Computed values

According to SOGGA, MgVO3 in Cmcm has a largest local magnetic moment (spin contribution) of 0.993 μ_B. At the r2SCAN level, NbVF6 in I4/mmm shows a largest local magnetic moment (spin contribution) of 2.251 μ_B. At the HSE06 level, rhombohedral nickel trifluoride in R-3c shows a largest local magnetic moment (spin contribution) of 1.127 μ_B. According to LDA+U, barium iron tantalate in Fm-3m (remark: not the ground state) has a largest local magnetic moment (spin contribution) of 4.173 μ_B. According to WC, TaFe2Al in Fm-3m (same cell size and shape as VFe2Al) has a largest local magnetic moment (spin contribution) of 0.000 μ_B. According to LDA, InGaAlVAs4 in Pm has a largest local magnetic moment (spin contribution) of 1.755 μ_B. According to r2SCAN+rVV10, AgScMnCl6 in P312 (on the lattice of KScMnCl6) has a largest local magnetic moment (spin contribution) of 4.595 μ_B. According to r2SCAN, K2CoF2Br2 in C2/m (-1% isotropic strain within the (001) plane) has a largest local magnetic moment (spin contribution) of 2.554 μ_B. At the HISS level, Sr2Co3O5 in Immm (remark: doubtful: it relaxed to a cell whose proportions differ from the given one's by over 8%) shows a largest local magnetic moment (spin contribution) of 2.635 μ_B. At the HSE06 level, Ba2MnTeO6 in Fm-3m ((001) plane strained biaxially by +1.5%, remaining dimensions unchanged) (remark: not the ground state) shows a largest local magnetic moment (spin contribution) of 4.444 μ_B and a direction-averaged in-plane stress σip (positive for tension) of 3.819 GPa. In the lab, unstrained Ba2MnTeO6 (Fm-3m) shows an ordered moment of 4.34 μB (for Mn, 2.1 K, neutron powder diffraction). According to PBEsol+SOC, RuCd2 in P4/mmm has a largest local magnetic moment (spin contribution) of 0.285 μ_B and a maximum absolute local orbital moment of 0.014 μ_B. According to optB88-vdW+U+SOC, MnTe in Cmc21 (-1.2% biaxial strain in the (100) plane) has a largest local magnetic moment (spin contribution) of 4.481 μ_B and a maximum absolute local orbital moment of 0.018 μ_B. In the lab, unstrained MnTe (NiAs type, P63/mmc) shows an ordered moment of 5 μB (for Mn). According to SOGGA, GdVO4 in I41/amd has a largest local magnetic moment (spin contribution) of 6.786 μ_B. According to PBE0, CaF2-type chromium dioxide has a largest local magnetic moment (spin contribution) of 2.276 μ_B. At the rev-vdW-DF2 level, VB2F8 in C2/m shows a largest local magnetic moment (spin contribution) of 2.694 μ_B. At the mBEEF level, VSnO4 in Cmmm shows a largest local magnetic moment (spin contribution) of 1.096 μ_B.